DFT results

GGA-PBE predicts that tetragonal V2GdGe2 (space group I4/mmm, No. 139) (fixed GdMn2Ge2 cell) has a ⟨dNN⟩ of 2.578 angstrom and a ⟨d⟩ from the V site to its 4 NNs of 2.486 angstrom.

r²SCAN predicts that tetragonal ZrHfBa2O6 (space group P4/mmm, No. 123) has a calculated band-gap energy of 3.86 eV.

GGA-PBEsol gives tetragonal ZnCuTi2Si4 (space group P-4m2, No. 115) (+3.6% equibiaxial strain in (110), other strain components zero) a ⟨dNN⟩ of 2.544 angstrom, a minimum distance from Cu to its nearest neighbors of 2.521 angstrom and a distance from copper to the furthest atom in its first coordination sphere of 2.612 angstrom.

MACE-MPA-0 (machine-learned potential) gives Sr2ZrNbO6 (space group P4/mmm) a Voigt–Reuss–Hill shear modulus of 77.59 GPa, a VRH Young's modulus of 200.2 GPa, an elastic constant C11 of 316.4 GPa, an elastic constant C12 of 81.01 GPa, an elastic constant C13 of 81.97 GPa and an elastic constant C33 of 306.6 GPa.

B3LYP gives cubic SnTiSr2O6 (space group Fm-3m, No. 225) (-2.4% [110] uniaxial strain) a calculated direct band gap of 4.922 eV.

GGA-PBE predicts that hexagonal BSbO4 (space group P6_422, No. 181) has a formation energy from the elements of -1.48 eV atom⁻¹.

GGA-PBE predicts that wurtzite ZnS (space group P63mc) (-2.4% biaxial strain in the (0001) plane, other dimensions held) has an E_strain of 14.06 meV/atom and an average in-plane stress (σxx + σyy)/2 (tensile > 0) of -4.480 GPa.

r²SCAN predicts that trigonal Zn2SSe (space group P3m1, No. 156) has a calculated band-gap energy of 2.12 eV.

GGA-PBEsol gives monoclinic Al4Ni3 (space group Cm, No. 8) an average distance from the Ni site to the atoms in its nearest-neighbour shell of 2.597 angstrom.

PBE+D3(BJ) predicts that orthorhombic Cu3PAs (space group Pmm2, No. 25) has a cell volume per atom of 15.8 A^3/atom.

SevenNet-0 (machine-learned potential) predicts that rhombohedral SbAgF4 (space group R-3m, No. 166) has a lowest zone-centre optic mode frequency (negative when imaginary) of -184.1 cm⁻¹.

GGA-PBE gives monoclinic Ni3PtFe4 (space group C2/m, No. 12) (+1.5% equibiaxial strain in (001), other strain components zero) a N(E) within ~0.2 eV of EF of 0.665 states/eV per atom, a spin polarisation in the vicinity of the Fermi level of -50.45 %, a largest single-site spin moment (m_max) of 2.780 μB, an E_strain of 6.611 meV/atom and an average in-plane stress (σxx + σyy)/2 (tensile > 0) of 5.881 GPa.

rev-vdW-DF2 predicts that orthorhombic Pb3CuO4 (space group Fmm2, No. 42) (fixed CuSn3O4 cell) has a ⟨dNN⟩ of 2.062 angstrom and a ⟨d⟩ from the Pb site to its 4 NNs of 2.307 angstrom.

In the lab, YCuAl (P-62m) shows a = 7.046, c = 4.038 Å (hexagonal ZrNiAl type, 300 K, powder XRD). GGA-PBEsol gives YCuAl (space group P-62m) a density ρ of 5.355 g cm⁻³, a ⟨dNN⟩ of 2.713 angstrom, a unit-cell parameter a of 6.985 angstrom, a c lattice constant of 3.951 angstrom and an average distance from the Cu site to the atoms in its nearest-neighbour shell of 2.768 angstrom.

DFT-LDA gives hexagonal TiZrN2 (space group P-6m2, No. 187) ((0001) plane strained biaxially by +0.75%) a N(E) within ~0.2 eV of EF of 0.255 states/eV per atom, an E_strain of 2.200 meV/atom and an average in-plane stress (σxx + σyy)/2 (tensile > 0) of 4.787 GPa.

r²SCAN predicts that trigonal VBr2 (space group P-3m1, No. 164) (remark: not the ground state) has an average electron effective mass of 1.17 mₑ.